With r²SCAN, we obtain for CuRh2Se2S2 (space group F-43m) a V/N of 18 Å³ per atom.
With r2SCAN+rVV10, we obtain for Y4Si9 (space group P1) a V/N of 20 Å³ per atom.
Calculations on B2 O6 Pd1 Si1 (space group I-42d, #122) with r2SCAN+rVV10 yield a V/N of 11 Å³ per atom.
Calculations on Be2 Hg1 Te3 (space group Pmn2_1, #31) with r2SCAN+rVV10 yield a V/N of 26 Å³ per atom.
Calculations on Co1 Fe10 Zn1 (space group P4/mmm, #123) with r²SCAN yield a V/N of 12 Å³ per atom.
With r²SCAN, we obtain for ordered Hf0.5Ti0.5O2 (space group C2/m, #12) a V/N of 13 Å³ per atom.
With r²SCAN, we obtain for Re1 Si10 W4 (space group I4/m, #87) a V/N of 13 Å³ per atom.
As measured, Ba3 Cl2 In2 O5 (I4/mmm) has a volume of 18.64 Å³/atom (diffraction). With r2SCAN+rVV10, we obtain for Ba3 Cl2 In2 O5 (space group I4/mmm, #139) a V/N of 19 Å³ per atom.